Simulation summary

[rev-vdW-DF2+SOC] TaCo [#221], keeping the VCo lattice: magnetic moment = 0.00 μB per atom
[HSE06] Sc2CuAg2 [#139]: V/N = 18.4 Å^3/atom
[PET-OMat-S (machine-learned potential)] AlSnCu [Ima2]: V/N = 18.1 Å^3/atom
[evGW0@r2SCAN] Ba2Nb2O7 [#12]: calculated min. direct gap = 5.976 eV
[HSE12] Cu3Sn [I4/mmm]: V/N = 14.4 Å^3/atom [measured: Cu3Sn (Cmcm): volume 14.27 Å³/atom (293 K, diffraction)]
[PBEsol] TaIrRhAl [R3m]: heat of formation = -0.65 eV atom⁻¹
[SOGGA11] Sr6Pb2SO [#225]: heat of formation = -1.18 eV atom⁻¹
[r2SCAN+D3(BJ)-ATM] Sc2ZnGeO6 [#146]: calculated min. direct gap = 4.243 eV
[PBEsol] Ti3Cu2NiGaAl2 [#38] (remark: without LO-TO splitting): top zone-centre optical mode = 343 cm-1
[HSE06] YAgSSe [#35]: calculated min. direct gap = 1.839 eV, mh* (harmonic average over directions) = 0.550 m0
[r²SCAN] MgCd2Se3 [Cmc21], +2% biaxial strain in the (001) plane: strain energy = 5.641 meV atom⁻¹, half-trace of the in-plane stress tensor (compression negative) = 1.586 GPa
[r²SCAN] Ti3Cr2 [R-3m], on the lattice of Ti3Mo2 (remark: without LO-TO splitting): top zone-centre optical mode = 264 cm-1
[PBEsol] KSrIrH6 [#216]: Hill shear modulus = 20.35 GPa, Young's modulus (Voigt–Reuss–Hill average) = 51.64 GPa, elastic stiffness coefficient c11 = 66.24 GPa, elastic stiffness coefficient c12 = 22.73 GPa, elastic stiffness coefficient c44 = 19.47 GPa
[PBE0-1/3] NiZrF6 [#225]: largest atomic spin magnetic moment = 1.840 Bohr magnetons
[PBEsol] TaWSi2 [Amm2]: heat of formation = -0.27 eV atom⁻¹
[r²SCAN] Sc3Rh2Ag [#123]: a-axis lattice constant = 3.194 angstrom, c lattice constant = 10.41 angstrom, mass per unit volume = 7.012 g/cc, mean NN distance = 2.807 angstrom
[PBEsol] K2CdPbO4 [#121] (remark: without LO-TO splitting): top zone-centre optical mode = 543 cm-1
[r²SCAN] ZnIn2GeO6 [R3]: lowest Γ-point phonon frequency excluding acoustic modes (imaginary reported as negative) = 108.2 cm-1, one-third of the trace of the high-frequency dielectric tensor = 4.299, static refractive index n(0) averaged over directions = 2.074, birefringence Δn (ne − no) = -0.054
[r²SCAN] Zn2SSe [#156], under an applied pressure of 4 GPa: a-axis lattice constant = 3.834 angstrom, c lattice constant = 6.311 angstrom, mass per unit volume = 4.997 g/cc, mean NN distance = 2.325 angstrom, smallest first-neighbour distance of sulfur = 2.295 angstrom, longest S–neighbour distance in the first coordination sphere = 2.326 angstrom
[r2SCAN+D3(BJ)] ZrTi3N2 [#74], under an applied pressure of 2 GPa: average DOS within approximately ±0.4 eV of the Fermi level = 0.476 states/eV per atom
[PET-OMat-S (machine-learned potential)] Ni3Co2Cu [P-3m1]: lowest Γ-point phonon frequency excluding acoustic modes (imaginary reported as negative) = 28.30 cm-1
[r²SCAN] In4N3As [#156], uniaxial strain ε = -2.4% along [0001]: a-axis lattice constant = 3.715 angstrom, c lattice constant = 12.09 angstrom, mass per unit volume = 6.620 g/cc, mean NN distance = 2.210 angstrom, average transverse strain = 0.698 %
[BEEF-vdW] RbScO2 [#194], under an applied pressure of 6 GPa: V/N = 14.4 Å^3/atom [measured: RbScO2 (P63/mmc) at ambient pressure: volume 14.63 Å³/atom (diffraction)]
[r²SCAN] KAuSe2 [#127], (100)-plane biaxial strain: -3%: V/N = 27.0 Å^3/atom [measured: unstrained KAuSe2 (P4/mbm): volume 27.16 Å³/atom (diffraction)]
[r²SCAN] ZrSi2-type HfSi2, under an applied pressure of 4 GPa: calculated band-gap energy = 0.00 eV [measured: HfSi2 (Cmcm) at ambient pressure: band gap 0 eV (metallic, no gap)]
[PET-OMAD-S (machine-learned potential)] SrYAl4 [F-43m], +0.5% biaxial strain in the (110) plane (remark: without LO-TO splitting): top zone-centre optical mode = 334 cm-1
[r²SCAN] Ga3Al3Sb5As [#156]: electron effective mass m* = 0.15 m0
[PBEsol] CdHg4SeTe4 [R3m], +4.5% biaxial strain in the (11-20) plane, other dimensions held: strain energy = 36.56 meV atom⁻¹, half-trace of the in-plane stress tensor (compression negative) = 3.529 GPa
[mBEEF] MgGeO3 ilmenite, uniaxial strain ε = -3% along [0001] (remark: doubtful: the differences between the cells may be largely numerical noise or rounding): strain energy = 8.092 meV atom⁻¹, σ (uniaxial, tension positive) = -9.277 GPa
[r²SCAN] La6IrO12 [#148], uniaxial strain ε = +0.8% along [0001]: largest atomic spin magnetic moment = 1.400 Bohr magnetons, strain energy = 0.497 meV atom⁻¹, σ (uniaxial, tension positive) = 1.216 GPa
[PBEsol] CuAgSn [#129]: incompressibility = 85 GPa
[rVV10] LaFClI [#160], (0001)-plane biaxial strain: -1.5%: strain energy = 4.944 meV atom⁻¹, half-trace of the in-plane stress tensor (compression negative) = -1.953 GPa